{"compound": "NaCl-type scandium monosulfide", "system": "+1.5% axial strain in the [110] direction", "method": "PBE", "volume [Å³ per atom]": 17.9, "lab value": "unstrained ScS (Fm-3m): volume = 17.23 Å³/atom (diffraction)"}
{"compound": "tetragonal PdO", "space_group": "P42/mmc", "method": "PBE", "volume [Å³ per atom]": 12.9, "lab value": "volume = 12.23 Å³/atom (diffraction)"}
{"compound": "ScInAl2N4", "space_group": "P4mm", "method": "MS2", "mean electron mass [electron masses]": 0.33}
{"compound": "PdAsSe", "space_group": "P213", "system": "on the lattice of NiAsSe", "method": "HSE06", "calculated band gap [eV]": 0.00}
{"compound": "anti-CdCl2-type Cs2O", "space_group": "R-3m", "method": "PBEsol", "volume [Å³ per atom]": 33.8, "lab value": "volume = 33.10 Å³/atom (diffraction)"}
{"compound": "trigonal Cd2ZnS3", "space_group": "P3m1", "method": "PBEsol", "remark": "without LO-TO splitting", "top optical phonon [cm⁻¹]": 326}
{"compound": "TiCuAl", "space_group": "F-43m", "method": "LDA", "bulk modulus [GPa]": 127}
{"compound": "CdZn3S4", "space_group": "Cm", "system": "on the lattice of CdZn3Se4", "method": "PBEsol", "mean distance to the nearest neighbour [Å]": 2.457, "mean distance from the S site to its 4 nearest neighbours [Å]": 2.494}
{"compound": "tetragonal WTaAl2", "space_group": "P4/mmm", "method": "PET-OMAD-S (machine-learned potential)", "remark": "doubtful: the cell is unstable against strain in DFT", "elastic constant C11 [GPa]": 351.0, "elastic constant C12 [GPa]": 63.67, "elastic constant C13 [GPa]": 125.1, "elastic constant C33 [GPa]": 283.0, "elastic constant C44 [GPa]": 103.9}
{"compound": "tetragonal Al2PAs", "space_group": "I-42d", "method": "LDA", "bulk modulus [GPa]": 83}
{"compound": "Ru2MoNi", "space_group": "P-6m2", "method": "PBEsol", "elastic constant C13 [GPa]": 192.5, "elastic constant C33 [GPa]": 495.0, "elastic constant C44 [GPa]": 112.8, "Poisson's ratio (Hill average)": 0.316, "longitudinal speed of sound in a polycrystal [km/s]": 6.311, "transverse speed of sound in a polycrystal [km/s]": 3.274}
{"compound": "hexagonal PdCu2Sn", "space_group": "P-6m2", "method": "PBE", "volume [Å³ per atom]": 17.4}
{"compound": "tetragonal Ga3AlN4", "space_group": "I-42m", "method": "GLLB-SC", "mean electron mass [electron masses]": 0.23}
{"compound": "tetragonal ScInN2", "space_group": "P4/nmm", "method": "rVV10", "remark": "doubtful: it includes the strain energy of another functional's geometry", "energy of formation [eV per atom]": -0.87}
{"compound": "c-boron nitride", "method": "PBE+D3(BJ)", "remark": "without LO-TO splitting", "top optical phonon [cm⁻¹]": 1047, "lab value": "highest zone-centre phonon = 1055 cm⁻¹ (zinc blende, UV Raman)"}
{"compound": "zinc-blende InP", "space_group": "F-43m", "system": "+0.75% uniaxial strain along [001]", "method": "PBEsol", "lowest optical phonon at the zone centre (negative if imaginary) [cm⁻¹]": 294.2, "mean lattice thermal conductivity at 300 K [W/(m K)]": 63.12, "lattice thermal conductivity across the c axis at 300 K [W/(m K)]": 62.10, "lattice thermal conductivity along the c axis at 300 K [W/(m K)]": 65.17, "mean lattice thermal conductivity at 300 K with a single isotope of each element [W/(m K)]": 63.77, "lab value": "unstrained InP (cubic, F-43m): thermal conductivity = 68 W/(m K) (300 K); unstrained InP (zincblende, F-43m): thermal conductivity = 70 W/(m K) (298 K)"}